Simulation summary

Within LDA, NbMoSe3Te in P3m1 is found to have a computed band gap of 0.00 eV.
Li2BiNbO6 in R3 (in the Li2TaNbO6 lattice) was studied in PBE, where its computed band gap equals 1.58 eV.
Within PBE, B2NP in Cm (+0.75% biaxial strain in the (001) plane) is found to have a computed band gap of 1.00 eV.
Within rSCAN, Mo3ReS8 in Pm (+1.6% (001) biaxial strain) is found to have a computed band gap of 0.00 eV.
Within PBE, an ultrathin sheet of AuAlSe2 (+3% in-plane biaxial strain) is found to have a computed band gap of 0.70 eV.
In3PAs2 in I-4m2 was studied in PBE0, where its computed band gap equals 0.94 eV. As measured, In3PAs2 (alloy, F-43m) has a band gap of 0.7 eV (0 K, transmission edge and photoluminescence).
Within WC, Li2F in P-3m1 (in the Ag2F lattice) is found to have a computed band gap of 0.00 eV.
Within HSE06, LaGaO3 (lanthanum gallate) in I4/mcm is found to have a computed band gap of 4.91 eV. Experimentally, LaGaO3 (Pnma) has a band gap of 4.4 eV.
Within HSE06@PBE, Pb2HfSnO6 in Pmm2 is found to have a computed band gap of 3.53 eV.
Within HSE06, cubic zirconia (at p = 3 GPa) is found to have a computed band gap of 5.01 eV. Experimentally, ZrO2 (cubic fluorite, Fm-3m) at ambient pressure has a band gap of 5.8 eV (indirect).
PbHfO3 (lead hafnate) in Cm was studied in r2SCAN, where its computed band gap equals 1.79 eV. Experimentally, PbHfO3 (perovskite, Pbam) has a band gap of 3.4 eV (optical measurement).
2H delafossite copper indium oxide (-0.8% (11-20) biaxial strain) was studied in LDA, where its computed band gap equals 0.29 eV.